First-principles data

NaPSe₂ (R3m) was studied in DFT (PBEsol) (remark: doubtful; without LO-TO splitting), where its maximum zone-center phonon frequency (no LO-TO splitting) equals 326 1/cm.

Within DFT (PBEsol), Mg₂HgZn₅Se₈ (P3m1) (remark: without LO-TO splitting) is found to have a maximum zone-center phonon frequency (no LO-TO splitting) of 331 1/cm.

Within rVV10, ZrTi₃S₇Se (P3m1) (remark: without LO-TO splitting) is found to have a maximum zone-center phonon frequency (no LO-TO splitting) of 360 1/cm.

Within DFT (PBEsol), Ge4As7N (R3) (on the lattice of Si4As7N) (remark: without LO-TO splitting) is found to have a maximum zone-center phonon frequency (no LO-TO splitting) of 478 1/cm.

Sc₂HfGa (P4/mmm) was studied in HSE06 hybrid DFT (remark: without LO-TO splitting), where its maximum zone-center phonon frequency (no LO-TO splitting) equals 207 1/cm.

Within r2SCAN+D3(BJ), pyrochlore lutetium hafnate (remark: without LO-TO splitting) is found to have a maximum zone-center phonon frequency (no LO-TO splitting) of 817 1/cm.

Within MACE-MPA-0 (machine-learned potential), MgY₃N (Pm3̄m) (remark: without LO-TO splitting) is found to have a maximum zone-center phonon frequency (no LO-TO splitting) of 272 1/cm.

RbKPdBr4 (Pmmm) was studied in HSE06 hybrid DFT (remark: without LO-TO splitting), where its maximum zone-center phonon frequency (no LO-TO splitting) equals 251 1/cm.

Within DFT (PBEsol), Ta₄Au (Fmmm) (-3% (010) biaxial strain) (remark: without LO-TO splitting) is found to have a maximum zone-center phonon frequency (no LO-TO splitting) of 189 1/cm.

Within BLYP+D3, CsKBr₂ (R3̄m) (under 2 GPa) (remark: without LO-TO splitting) is found to have a maximum zone-center phonon frequency (no LO-TO splitting) of 135 1/cm.

Mg₂ZrS₃O (Cm) was studied in DFT (PBEsol) (remark: without LO-TO splitting), where its maximum zone-center phonon frequency (no LO-TO splitting) equals 528 1/cm.

Within r2SCAN meta-GGA, Ti₂HfBi (P4/mmm) (remark: without LO-TO splitting) is found to have a maximum zone-center phonon frequency (no LO-TO splitting) of 218 1/cm.

Within HSE06+D3, hafnium molybdate (P3̄m1) (-3.6% (0001) biaxial strain) (remark: without LO-TO splitting) is found to have a maximum zone-center phonon frequency (no LO-TO splitting) of 1090 1/cm.

Within MACE-MPA-0+D3(BJ) (machine-learned potential), AlSb (P42/mnm) (on the lattice of GaSb) (remark: without LO-TO splitting) is found to have a maximum zone-center phonon frequency (no LO-TO splitting) of 309 1/cm. In experiments on unstrained AlSb (F-43m), the highest zone-centre phonon is 319 cm⁻¹ (infrared reststrahlen reflectivity).

Rh₂ZnAl (P4/mmm) was studied in DFT (PBEsol) (remark: without LO-TO splitting), where its maximum zone-center phonon frequency (no LO-TO splitting) equals 349 1/cm.

In2Al4AsP3Sb2 (C2) was studied in DFT (PBEsol) (remark: without LO-TO splitting), where its maximum zone-center phonon frequency (no LO-TO splitting) equals 390 1/cm.

AlGa3N4 (I-42m) was studied in r2SCAN meta-GGA (remark: without LO-TO splitting), where its maximum zone-center phonon frequency (no LO-TO splitting) equals 714 1/cm.

Within DFT (PBEsol), hcp cadmium ([112̄0] axis strained uniaxially by -1.5%) (remark: without LO-TO splitting) is found to have a maximum zone-center phonon frequency (no LO-TO splitting) of 114 1/cm.

NaIn₂BiI₆ (R3) was studied in HSE06 hybrid DFT (remark: without LO-TO splitting), where its maximum zone-center phonon frequency (no LO-TO splitting) equals 118 1/cm.

Within PET-OMAD-S (machine-learned potential), In4GaAs5 (Imm2) (-1% uniaxial strain along [100]) (remark: without LO-TO splitting) is found to have a maximum zone-center phonon frequency (no LO-TO splitting) of 240 1/cm. When unstrained In0.8Ga0.2As (alloy, F-43m) is measured, the highest zone-centre phonon is 250 cm⁻¹ (far-infrared reflectivity).

Within DFT (PBEsol), Ta₅ZrC₃ (P3m1) (remark: without LO-TO splitting) is found to have a maximum zone-center phonon frequency (no LO-TO splitting) of 655 1/cm.

InGaNAs (R3m) (-3% (0001) biaxial strain) was studied in N12 (remark: without LO-TO splitting), where its maximum zone-center phonon frequency (no LO-TO splitting) equals 561 1/cm.

gold(I) chloride (I4₁/amd) was studied in DFT (PBEsol) (remark: without LO-TO splitting), where its maximum zone-center phonon frequency (no LO-TO splitting) equals 334 1/cm.

Within r2SCAN+D3(BJ)-ATM, CsIrTe₂ (R3̄m) ([0001] axis strained uniaxially by +1.5%) (remark: without LO-TO splitting) is found to have a maximum zone-center phonon frequency (no LO-TO splitting) of 175 1/cm.